Computed values

r²SCAN predicts that tetragonal TiTa (P4/nmm, #129) (biaxial ε_∥ = +3%, (100) plane) has a c lattice constant of 6.662 angstrom, a mass density of 10.52 g/cm3, a mean nearest-neighbour distance of 2.842 angstrom, a minimum first-shell coordination distance d_min of Ta of 2.837 angstrom, a distance from Ta to its farthest first-shell neighbor of 3.411 angstrom and an out-of-plane strain ε_⊥ for the (100) orientation of -3.732 %. DD-RSH-CAM predicts that tetragonal ZnLiNaTe2 (I-4m2, #119) has a calculated bandgap energy of 2.30 eV. When PbSe (Fm-3m) at ambient pressure is measured, the volume is 28.71 Å³/atom (diffraction). MS-B86bl gives cubic PbSe (Pm-3m, #221) (at 4 gigapascals) a volume of 24.8 Å^3/atom. PET-MAD-S 1.6 (machine-learned potential) predicts that SbGa3Se4Te2 (Cm) (-0.8% uniaxial strain along [100]) has a volume of 29.6 Å^3/atom. SevenNet-l3i5 (machine-learned potential) predicts that CaPb2O5 (C2/c) (remark: without LO-TO splitting) has a highest optical phonon frequency at Γ of 603 cm⁻¹. PET-OMat-S (machine-learned potential) gives rhombohedral Mg3S2Se (R3m, #160) a C44 of 15.51 GPa, a Poisson's ratio (Hill) of 0.346, a longitudinal sound velocity v_l (polycrystalline) of 5.468 km/s, a v_t (polycrystal) of 2.654 km/s and an elastic-constant Debye temperature T_D of 306.4 K. GGA-PBEsol gives tetragonal AgHf2As4 (P-4m2, #115) a DOS within ~0.2 eV of E_F of 0.177 states/eV per atom. GGA-PBEsol gives monoclinic ordered Al0.75Ga0.25O (C2, #5) (biaxial ε_∥ = -2%, (001) plane) a volume of 12.3 Å^3/atom.